Simulation summary

MnP-type PdGe was studied in vdW-DF-cx, where its D(E) averaged from about 0.4 eV below to about 0.4 eV above EF equals 0.278 states/eV per atom.
PdNiSiGe (Pm) (1 + 1 superlattice) was studied in DFT (PBEsol), where its D(E) averaged from about 0.4 eV below to about 0.4 eV above EF equals 0.288 states/eV per atom.
Within DFT (r2SCAN), HfGe (P63/mmc) is found to have a D(E) averaged from about 0.4 eV below to about 0.4 eV above EF of 0.290 states/eV per atom.
HfZrTa2Se8 (P2/m) was studied in r2SCAN+D3(BJ), where its D(E) averaged from about 0.4 eV below to about 0.4 eV above EF equals 0.381 states/eV per atom.
Within BLYP, HfZrV2Re2 (Imm2) (1 + 1 superlattice) is found to have a D(E) averaged from about 0.4 eV below to about 0.4 eV above EF of 0.703 states/eV per atom.
HfZrV2Si2Ge2 (Pmm2) (1 + 1 superlattice) was studied in rVV10, where its D(E) averaged from about 0.4 eV below to about 0.4 eV above EF equals 0.788 states/eV per atom.
Within DFT-LDA, fcc Li is found to have a D(E) averaged from about 0.4 eV below to about 0.4 eV above EF of 0.482 states/eV per atom, a free-carrier plasma energy averaged over all directions of 6.601 eV and a ρ0λ averaged over transport directions of 9.363 10⁻¹⁶ Ω m². As measured, Li (Im-3m) has a plasma energy of 6.4 eV (Drude fit to optical data).
PdIr (P-3m1) (4 + 4 superlattice) was studied in DFT (PBE), where its D(E) averaged from about 0.4 eV below to about 0.4 eV above EF equals 1.549 states/eV per atom.
Within PBE+D3(BJ), VSnSe2S2 (P-3m1) (4 + 4 superlattice) is found to have a D(E) averaged from about 0.4 eV below to about 0.4 eV above EF of 0.479 states/eV per atom, a spin polarization ratio near the Fermi energy of 68.52 % and a largest single-site spin moment (m_max) of 1.210 μ_B.
Within DFT-LDA, TaNb2C3 (Cm) is found to have a D(E) averaged from about 0.4 eV below to about 0.4 eV above EF of 0.758 states/eV per atom.
Within DFT (PBE), rock-salt ZrN (Fm-3m) is found to have a D(E) averaged from about 0.4 eV below to about 0.4 eV above EF of 0.323 states/eV per atom.
Within DFT-LDA, Re3Ir (I4/mmm) is found to have a D(E) averaged from about 0.4 eV below to about 0.4 eV above EF of 0.782 states/eV per atom.
Within optB88-vdW, WN (P6_3/mmc) is found to have a D(E) averaged from about 0.4 eV below to about 0.4 eV above EF of 0.349 states/eV per atom.
Within SCAN, Nb2CN (R-3m) is found to have a D(E) averaged from about 0.4 eV below to about 0.4 eV above EF of 0.438 states/eV per atom.
TiCrN2 (P4/mmm) was studied in TPSS, where its D(E) averaged from about 0.4 eV below to about 0.4 eV above EF equals 0.331 states/eV per atom, its spin polarization ratio near the Fermi energy equals -17.77 % and its largest single-site spin moment (m_max) equals 2.421 μ_B.
Co2PdPtNi2 (P3m1) (1 + 1 superlattice) was studied in WC, where its D(E) averaged from about 0.4 eV below to about 0.4 eV above EF equals 1.181 states/eV per atom, its spin polarization ratio near the Fermi energy equals -63.43 % and its largest single-site spin moment (m_max) equals 1.845 μ_B.
Within SCAN, PdNiSi2 (Pmn21) is found to have a D(E) averaged from about 0.4 eV below to about 0.4 eV above EF of 0.274 states/eV per atom.
Ti2TaNbSi2Ge2 (Pmm2) (1 + 1 superlattice) was studied in DFT (PBE), where its D(E) averaged from about 0.4 eV below to about 0.4 eV above EF equals 0.543 states/eV per atom.
Ni2Pt2GeSi3 (Pm) (2 + 2 superlattice) was studied in DFT (PBEsol), where its D(E) averaged from about 0.4 eV below to about 0.4 eV above EF equals 0.282 states/eV per atom.
ordered NiGe0.25Si0.75 (Pm) was studied in DFT (PBEsol), where its D(E) averaged from about 0.4 eV below to about 0.4 eV above EF equals 0.281 states/eV per atom.
Fe2MnCoB4 (Pm) (1 + 1 superlattice) was studied in DFT (PBEsol), where its D(E) averaged from about 0.4 eV below to about 0.4 eV above EF equals 0.701 states/eV per atom, its spin polarization ratio near the Fermi energy equals -50.79 % and its largest single-site spin moment (m_max) equals 1.536 μ_B.
Hf4CN3 (C2/m) was studied in DFT (PBE), where its D(E) averaged from about 0.4 eV below to about 0.4 eV above EF equals 0.264 states/eV per atom.
Within DFT (PBE), ordered Zr0.5Ti0.5Si (Pmn2_1) is found to have a D(E) averaged from about 0.4 eV below to about 0.4 eV above EF of 0.367 states/eV per atom.
TiVCN (P4/mmm) was studied in PW91, where its D(E) averaged from about 0.4 eV below to about 0.4 eV above EF equals 0.532 states/eV per atom.